At the DFT-PBEsol level, ordered Hf0.25Ti0.75N (Cmmm) (biaxially strained by +1% in the (100) plane) shows a DOS near EF (about ±0.2 eV) of 0.408 states/eV per atom, a ΔE vs. the undeformed cell of 3.472 meV atom⁻¹ and a mean in-plane stress σ∥ (positive = tensile) of 5.727 GPa.

At the WC level, Al7Sn (P4/mmm) (in the GaAl7 lattice) shows a DOS near EF (about ±0.2 eV) of 0.390 states/eV per atom.

At the PBE0@PBE level, WMoO6 (Amm2) (+1.5% uniaxial strain along [010]) shows a calculated minimum direct band gap of 3.842 eV.

According to DFT-PBEsol, Ni9LaMg2 (R-3m) (biaxially strained by +0.5% in the (0001) plane) has a lattice parameter a of 4.858 Å, a c-axis length of 23.36 Å, a density ρ of 7.467 g/cm³, an average nearest-neighbor distance ⟨dNN⟩ of 2.484 Å, a shortest Ni–neighbor distance in the first coordination shell of 2.368 Å and a longest Ni–X distance (X = first-shell neighbor) of 2.447 Å. Experiment gives unstrained Ni9LaMg2 (R-3m) a density of 7.11 g/cm³. Experiment gives unstrained Ni9LaMg2 (PuNi3 type, R-3m) a = 4.923 Å.

According to DFT-r2SCAN, TiHf2O6 (P-3m1) (in the Hf2ZrO6 lattice) has a hole effective mass mh* harmonically averaged over directions of 0.703 m₀.

According to DFT-HSE06, CoTiBi2O6 (Fm-3m) (remark: doubtful: the run may have ended in a false, metastable or unconverged electronic or spin state) has a calculated bandgap energy of 0.00 eV.

At the PET-MAD-S 1.6 (machine-learned potential) level, WHfSe4 (Pc) shows a cell volume per atom of 22.1 Å³ per atom.

According to DFT-PBEsol, Al2Ni3 (P4/mmm) (biaxially strained by +0.75% in the (001) plane) has a lattice parameter a of 2.900 Å, a c-axis length of 13.68 Å, a density ρ of 6.641 g/cm³, an average nearest-neighbor distance ⟨dNN⟩ of 2.455 Å, a shortest Al–neighbor distance in the first coordination shell of 2.428 Å and a longest Al–X distance (X = first-shell neighbor) of 2.900 Å.

At the DFT (LDA) level, Ni3Co3Fe2 (P-4m2) (biaxially strained by +1% in the (001) plane) (remark: doubtful) shows a DOS near EF (about ±0.2 eV) of 0.824 states/eV per atom.

At the SCAN level, B13C2 (R-3m) (under 8 GPa) shows a DOS near EF (about ±0.4 eV) of 0.220 states/eV per atom.

At the DFT-r2SCAN level, InGaS3 (R3c) (+3% biaxial strain in the (0001) plane) (remark: without LO-TO splitting) shows a highest-frequency Γ mode without LO–TO splitting of 335 cm^-1.

At the DFT-PBE level, AuGaTe2 (C2/m) shows a cell volume per atom of 24.9 Å³ per atom.

At the DFT-PBEsol level, Ru3TaTi2 (P4/mmm) shows a DOS near EF (about ±0.2 eV) of 0.550 states/eV per atom.

At the DFT-PBEsol level, Hf2ScNaO6 (Pmm2) (under 4.5 GPa) (remark: doubtful) shows a hole effective mass mh* harmonically averaged over directions of 1.826 m₀.

At the MACE-MPA-0+D3(BJ) (machine-learned potential) level, ZnPbSn2O6 (Cm) shows a bulk elastic modulus of 54 GPa.

According to PET-OMat-S (machine-learned potential), ordered Sn0.375Si0.625 (R3m) has a formation energy of 0.16 eV/atom.

According to PBE+U, VTaO5 (Pm) has a cell volume per atom of 13.0 Å³ per atom. Measurements on VTaO5 (Pnma) find a volume of 16.19 Å³/atom (diffraction).

At the PET-OMat-S (machine-learned potential) level, Cu2IrNiCo4 (P2/m) (remark: without LO-TO splitting) shows a highest-frequency Γ mode without LO–TO splitting of 290 cm^-1.

According to DFT-PBEsol, VTaGe4 (Pmc21) has a DOS near EF (about ±0.4 eV) of 0.569 states/eV per atom.

At the PBE+U level, SrNi4O7 (C2/c) shows a cell volume per atom of 14.3 Å³ per atom.

At the DFT-PBEsol level, distrontium cuprate (Sr2CuO3) (Immm) (biaxially strained by +1.5% in the (001) plane) shows a DOS near EF (about ±0.2 eV) of 0.115 states/eV per atom, a ΔE vs. the undeformed cell of 3.383 meV atom⁻¹ and a mean in-plane stress σ∥ (positive = tensile) of 2.660 GPa.

At the PET-MAD-S 1.6 (machine-learned potential) level, Al2PBi (R-3m) (+2.4% (0001) biaxial strain, out-of-plane dimension fixed) shows a ΔE vs. the undeformed cell of 13.02 meV atom⁻¹ and a mean in-plane stress σ∥ (positive = tensile) of 4.021 GPa.

According to DFT-PBE, magnesium stannide (Mg2Sn) (Fm-3m) (in the Mg2Ge lattice) (remark: doubtful) has a DOS near EF (about ±0.2 eV) of 0.070 states/eV per atom.

At the PET-OMat-S (machine-learned potential) level, lanthanum disulfide (LaS2) (P4/nmm) shows a formation energy of -1.79 eV/atom. Experimentally, LaS2 (phase not stated) has a formation enthalpy of -156.7 kcal/mol (298 K).